compound	space group	case	functional	average volume per atom [A^3/atom]	expt.
TaSbO5	P2/m	-	AM05	14.1	-
WS3	P4/nmm	-	LDA	27.1	-
cubic Ba₂GaS₆Sb	Fm-3m	-	PET-OMat-S (machine-learned potential)	24.9	-
1T-vanadium(IV) telluride	-	-	PBE+D3(BJ)	23.5	VTe2 (C2/m): volume 24.47 Å³/atom (diffraction)
orthorhombic CoNiSn₈ intermetallic	C222	-	GGA-PBEsol	21.9	-
tetragonal RuNiCuAl₂ intermetallic	I4mm	-	GGA-PBE	13.1	-
rhombohedral KTiS₂ (potassium titanium sulfide)	R-3m	(11-20)-plane biaxial strain: -1.5%	MACE-MPA-0 (machine-learned potential)	20.6	-
monoclinic Ge₂PdPt₃Si₂	Pm	external pressure of 8 GPa	r²SCAN	15.1	-
tetragonal Pb₂TiTaO₆ (lead titanium tantalum oxide)	P4/mmm	under uniaxial strain of +1.6% in the [110] direction	MACE-MPA-0 (machine-learned potential)	13.3	-
NbMoN2	P-6m2	-	GGA-PBE	10.5	-
KBiTi2O6	P4/mmm	-	MACE-MPA-0 (machine-learned potential)	12.1	-
cubic tungstia	-	(001)-plane biaxial strain: +1.5%	PET-OMat-S (machine-learned potential)	14.8	unstrained WO3 (P21/c): volume 13.24 Å³/atom (diffraction)
cubic CGe₃Si₄	P-43m	-	GGA-PBE	18.6	-
rhombohedral HgSeTeZn	R3m	-	GGA-PBE	29.9	-
rhombohedral Sc₂InGaO₆ (scandium indium gallium oxide)	R3	under uniaxial strain of -1% in the [0001] direction	GGA-PBEsol	11.3	-
LiGaO2	P4/mmm	-	GGA-PBE	8.7	LiGaO2 (Pna21): volume 10.75 Å³/atom (diffraction)
TaSi2	I4/mmm	-	SevenNet-l3i5 (machine-learned potential)	14.5	TaSi2 (P6422): volume 14.47 Å³/atom (diffraction)
β-copper monochloride	-	(0001)-plane biaxial strain: +1.5%	GGA-PBEsol	18.8	unstrained CuCl (P63mc): volume 21.25 Å³/atom (diffraction)
Nb4C3	R3m	-	GGA-PBEsol	12.2	-
Li9Ge4	P63/mmc	-	PET-MAD-S 1.6 (machine-learned potential)	15.6	Li9Ge4 (Cmcm): volume 16.61 Å³/atom (diffraction)
WMo3S8	Pmm2	+0.75% biaxial strain in the (010) plane	PET-MAD-S 1.6+D3(BJ) (machine-learned potential)	18.1	-
10H-ZnS	P63mc	-3% biaxial strain in the (10-10) plane	GGA-PBE	19.5	unstrained ZnS (10-layer polytype, P63mc): volume 19.76 Å³/atom (diffraction)
tetragonal O₁₀SbTaV₂	P4	-	GGA-PBEsol	12.7	-
tetragonal PbRu₂SnO₆ (lead ruthenium tin oxide)	P4/mmm	external pressure of 4 GPa	LDA	11.5	-
hexagonal titanium(I) fluoride	P6₃mc	external pressure of 10 GPa	LDA	11.0	-
rhombohedral C₃Si₇	R3m	(0001)-plane biaxial strain: -1.5%	MEAM (force field)	13.7	-
Mg4ScNbO8	I-4	-	GGA-PBE	13.8	-
CuCd4As3	P-6m2	at 1.5 GPa	GGA-PBEsol	20.8	-
trigonal MoS₃TeW	P3m1	(0001)-plane biaxial strain: -3%	PET-OMat-S+D3(BJ) (machine-learned potential)	18.1	-
Ba2ZrTiO6	Fm-3m	at 5 GPa	SevenNet-l3i5 (machine-learned potential)	13.8	-
trigonal BaCaO₁₂Sb₄	P-31m	(0001)-plane biaxial strain: -0.8%	GGA-PBEsol	14.5	-
L12 GaPt₃	-	-	GGA-PBE	15.3	GaPt3 (P4/mbm): volume 14.76 Å³/atom (diffraction)